At the rVV10 level, InB2N3 (space group Fmm2, orthorhombic) shows a hole mass (harmonic mean over directions) of 1.129 m_e.
According to r²SCAN, K2CoZnF6 (space group P4/mmm) has a largest spin moment on one atom of 2.720 μB.
According to EAM (force field), Cu5Ag2Co (space group P3m1, trigonal) has a shear modulus (Hill average) of 28.43 GPa, a Young's modulus (Hill average) of 79.12 GPa, an elastic constant C11 of 154.2 GPa, an elastic constant C12 of 110.1 GPa, an elastic constant C13 of 89.77 GPa and an elastic constant C33 of 212.8 GPa.
At the GGA-PBE level, Cr2NdBAs (space group Cmcm, orthorhombic) shows a volume of 15.6 Å³ per atom.
According to PET-OMat-S (machine-learned potential), InYN2 (space group R-3m, rhombohedral) has an elastic constant C44 of 81.43 GPa, a Poisson's ratio (Hill average) of 0.257, a longitudinal speed of sound in a polycrystal of 6.292 km/s, a transverse speed of sound in a polycrystal of 3.601 km/s and an elastic Debye temperature of 495.7 K.
According to rev-vdW-DF2, SnGeSe2 (space group Pmc21) (-2% uniaxial strain along [100]) has a longest distance from Sn to its first shell of neighbours of 2.856 Å and a mean transverse strain of 0.879 %.
At the GGA-PBE level, Hg4GeS6 (space group Cc, monoclinic) (+1.5% (001) biaxial strain) shows a longest distance from Ge to its first shell of neighbours of 2.255 Å and a strain normal to the (001) plane of -1.140 %.
At the GGA-PBE level, AlB3N2P2 (space group P3m1, trigonal) (remark: doubtful: it includes the strain energy of another functional's geometry) shows a formation energy of -0.50 eV per atom.
At the GGA-PBEsol level, CuDyTl2Cl6 (space group Fm-3m, cubic) shows a density of 5.490 g/cm³, a mean distance to the nearest neighbour of 2.678 Å, a lattice constant a of 10.08 Å and a mean distance from the Tl site to its 12 nearest neighbours of 3.566 Å.
According to GGA-PBE, ordered Cd0.5Zn0.5Se (space group R3m, rhombohedral) (cell parameters taken from CdZnS2) (remark: without LO-TO splitting) has a highest zone-center phonon of 249 cm⁻¹.
At the GGA-PBEsol level, Li4AsH (space group I41/a, tetragonal) (uniaxially strained by -0.75% along [001]) shows a static dielectric constant of 23.3.
According to GGA-PBE, Al2GaLa2As (space group Imm2, orthorhombic) (+0.8% (001) biaxial strain) has a theoretical band gap of 0.00 eV.
At the DFT-LDA level, WZ InP shows a volume of 24.9 Å³ per atom. When InP (F-43m) is measured, the volume is 25.41 Å³/atom (diffraction).
According to r²SCAN, wurtzite InSb (space group P63mc) (-1% biaxial strain in the (0001) plane) has an energy relative to the unstrained cell of 2.148 meV/atom and a mean in-plane stress, positive in tension of -1.011 GPa.
According to GW (G0W0 from PBE), GeSi5 (space group I-4m2, tetragonal) has a theoretical smallest direct gap of 1.104 eV.
According to GGA-PBEsol, FeNi3 (space group R-3m, rhombohedral) (uniaxially strained by +1% along [11-20]) has a density of states within about 0.2 eV of the Fermi level of 1.220 states/eV per atom, a mean Fermi velocity of 2.664 10⁵ m/s, a spin polarisation near the Fermi level of -65.03 %, a largest spin moment on one atom of 2.387 μB, an energy relative to the unstrained cell of 0.793 meV/atom and a uniaxial stress, positive in tension of 2.385 GPa. As measured, unstrained FeNi3 (Pm-3m) has an ordered moment of 3 μB (for Fe, ordered alloy, approximate value, neutron scattering).
According to HSE, TiLi4CO6 (space group C2, monoclinic) (-1% (001) biaxial strain) has a theoretical smallest direct gap of 6.209 eV.
According to HSE03, MnSe2 (space group Pa-3, cubic) (+3% (001) biaxial strain) (remark: not the ground state) has a largest spin moment on one atom of 1.167 μB. Experimentally, unstrained MnSe2 (pyrite, Pa-3) has an ordered moment of 5 μB (for Mn).
At the PBE+D3(BJ) level, W2S3Se (space group P3m1) (at 1.5 GPa) shows a lowest optical phonon at the zone centre (negative if imaginary) of 33.55 cm⁻¹, a mean electronic relative permittivity of 12.45 and a long-wavelength refractive index (mean over directions) of 3.529.
According to GGA-PBEsol, TeSe5 (space group P1, triclinic) has a lattice constant a of 4.089 Å, a lattice constant b of 6.639 Å, a lattice constant c of 6.668 Å, a density of 5.716 g/cm³, a mean distance to the nearest neighbour of 2.489 Å and a shortest distance from Se to its first shell of neighbours of 2.448 Å.
At the LAK level, CoGe (space group F-43m, cubic) shows a volume of 19.0 Å³ per atom.
At the GGA-PBE level, ordered TaGe0.5Sn0.5 (space group P3m1, trigonal) shows a formation energy of 0.62 eV per atom.
At the MACE-MPA-0 (machine-learned potential) level, InYO3 (space group R32, rhombohedral) shows an elastic constant C44 of 56.27 GPa.
At the r²SCAN level, Ti4TeO3 (space group P-6m2, hexagonal) shows a density of states within about 0.2 eV of the Fermi level of 0.878 states/eV per atom.
At the SevenNet-l3i5 (machine-learned potential) level, YGaIn2N4 (space group I-4, tetragonal) (remark: without LO-TO splitting) shows a highest zone-center phonon of 576 cm⁻¹.
At the GFN1-xTB (tight binding) level, Ga6AsN5 (space group P31m, trigonal) (-1.2% (0001) biaxial strain) shows an energy relative to the unstrained cell of 2.435 meV/atom and a mean in-plane stress, positive in tension of -2.336 GPa.
According to DFT-LDA, ordered Ga0.5In0.5Bi (space group P3m1, trigonal) has a volume of 33.4 Å³ per atom.
At the r²SCAN level, Al2LuScS6 (space group P21/c, monoclinic) shows an electron effective mass of 1.34 electron masses.
According to PET-MAD-S 1.6 (machine-learned potential), Na2LiClBr2 (space group P3m1) has an elastic constant C44 of 16.43 GPa, a Poisson's ratio (Hill average) of 0.291, a longitudinal speed of sound in a polycrystal of 3.744 km/s, a transverse speed of sound in a polycrystal of 2.033 km/s and an elastic Debye temperature of 237.7 K.
At the GW (G0W0 from PBE) level, ZnTe (space group F-43m) shows a theoretical band gap of 1.90 eV. In the lab, it shows a band gap of 2.3 eV (zincblende).
According to PET-OMat-S+D3(BJ) (machine-learned potential), CaTe2 (space group Pa-3, cubic) has a shear modulus (Hill average) of 10.04 GPa, a Young's modulus (Hill average) of 27.40 GPa, an elastic constant C11 of 51.31 GPa, an elastic constant C12 of 24.89 GPa, an elastic constant C44 of 8.35 GPa and a Poisson's ratio (Hill average) of 0.364.
At the GGA-PBE level, CoAgCu3 (space group Imm2) (-1.5% uniaxial strain along [010], other dimensions held) shows a magnetic moment of 0.32 μB per atom.